{"formula": "intermetallic Cr3Au", "sg": "Cmmm, no. 65", "xc": "r2SCAN", "remark": "not the ground state; doubtful", "calculated electronic band gap [eV]": 0.0}
{"formula": "YPt2NiGa4", "sg": "R-3m", "xc": "PBEsol+DMFT", "calculated electronic band gap [eV]": 0.0}
{"formula": "AgCr4MnSe8", "sg": "F-43m", "xc": "sX-LDA", "calculated electronic band gap [eV]": 0.0}
{"formula": "NaO", "sg": "Cmce", "xc": "TASK", "calculated electronic band gap [eV]": 4.5}
{"formula": "Ba5YC6", "sg": "C2/m", "xc": "LDA", "calculated electronic band gap [eV]": 0.0}
{"formula": "Ga2B3N5", "sg": "Cm, no. 8", "case": "-0.75% biaxial strain in the (010) plane", "xc": "GW (G0W0 from r²SCAN)", "calculated electronic band gap [eV]": 4.4}
{"formula": "SiCl2F3I", "sg": "Cmce", "case": "at 0.5 GPa", "xc": "HSE06+D3(BJ)", "calculated electronic band gap [eV]": 3.5}
{"formula": "intermetallic TaRh2Al", "sg": "P4/mmm, no. 123", "case": "-3% uniaxial strain along [110]", "xc": "LAK", "calculated electronic band gap [eV]": 0.0}
{"formula": "C4Br2F6Te", "sg": "C2/c", "xc": "HSE06+D3(BJ)", "calculated electronic band gap [eV]": 3.6}
{"formula": "SnPb5O8", "sg": "P-1", "xc": "rev-vdW-DF2", "calculated electronic band gap [eV]": 2.3}
{"formula": "BaMnSb2O8", "sg": "C2/m, no. 12", "case": "spins parallel", "xc": "LDA", "calculated electronic band gap [eV]": 0.2}
{"formula": "Mg2SiO4", "sg": "P-3m1, no. 164", "case": "-0.75% uniaxial strain along [1-100]", "xc": "HSE12s", "calculated electronic band gap [eV]": 7.1, "experiment": "unstrained Mg2SiO4 (forsterite, Pnma): band gap = 8.4 eV (single crystal)"}
{"formula": "Pt2NiAgCo8", "sg": "P2/m", "case": "+2% uniaxial strain along [010]", "xc": "HSE06", "calculated electronic band gap [eV]": 0.0}
{"formula": "Sn2SeTe", "sg": "Pmn21", "case": "+0.8% uniaxial strain along [100]", "xc": "evGW@r²SCAN", "calculated electronic band gap [eV]": 0.8}
{"formula": "Cd3Zn2Se5", "sg": "Imm2", "xc": "HSE06", "calculated electronic band gap [eV]": 1.8, "experiment": "Cd0.6Zn0.4Se (alloy, hexagonal wurtzite, P63mc): band gap = 2.2 eV (film, 300 K, optical transmission)"}
{"formula": "intermetallic GdScCu4", "sg": "Pmna, no. 53", "xc": "HSE12s", "calculated electronic band gap [eV]": 0.0}
{"formula": "Sc5GeS4", "sg": "I4/m, no. 87", "xc": "PBEsol", "calculated electronic band gap [eV]": 0.0}
{"formula": "GaAlPAs", "sg": "Pmm2", "case": "at 6 GPa", "xc": "LDA", "calculated electronic band gap [eV]": 1.0}
{"formula": "intermetallic Rh5CuGa4", "sg": "P4/mmm, no. 123", "xc": "r2SCAN", "calculated electronic band gap [eV]": 0.0}
{"formula": "gold silver bromide AuAgBr5", "sg": "C2/m, no. 12", "case": "+1.6% biaxial strain in the (100) plane, other dimensions held", "xc": "HSE06+D3(BJ)", "calculated electronic band gap [eV]": 0.0}
{"formula": "RbNiO6I", "sg": "P312, no. 149", "xc": "revTPSS", "calculated electronic band gap [eV]": 1.4}
{"formula": "ordered VSe1.5Te0.5", "sg": "R3m, no. 160", "xc": "HISS", "calculated electronic band gap [eV]": 0.0}
{"formula": "intermetallic CaAuZn2Ga", "sg": "I4mm, no. 107", "xc": "HSE06", "calculated electronic band gap [eV]": 0.0}
{"formula": "K2SiH6", "sg": "Fm-3m, no. 225", "xc": "DD-r²SCANH", "calculated electronic band gap [eV]": 4.6}
{"formula": "Zr3Ru3GeSi2", "sg": "P-62m", "xc": "HSE06", "calculated electronic band gap [eV]": 0.0}
{"formula": "intermetallic Ti5Cu6Al", "sg": "Immm, no. 71", "xc": "HSE06", "calculated electronic band gap [eV]": 0.0}
{"formula": "intermetallic Co8NiAg", "sg": "P3m1, no. 156", "case": "+3% biaxial strain in the (11-20) plane, other dimensions held", "xc": "PBEsol", "calculated electronic band gap [eV]": 0.0}
{"formula": "YbPt", "sg": "Pm-3m", "case": "+2.4% biaxial strain in the (111) plane, other dimensions held", "xc": "AM05", "calculated electronic band gap [eV]": 0.0}
{"formula": "Cs3NbO4", "sg": "I-42m", "xc": "HSE06", "calculated electronic band gap [eV]": 4.6}
{"formula": "scandium platinum germanide ScPt2Ge", "sg": "Cmcm, no. 63", "xc": "HSE03", "calculated electronic band gap [eV]": 0.0}
{"formula": "Ta2P2SO", "sg": "P-1, no. 2", "xc": "HSE06", "calculated electronic band gap [eV]": 0.0}
{"formula": "KLuS2", "sg": "R-3m", "xc": "PBEsol+D3", "calculated electronic band gap [eV]": 2.0, "experiment": "optical gap = 4.03 eV (at room temperature, by photoluminescence excitation, on Eu-doped single-crystalline platelets)"}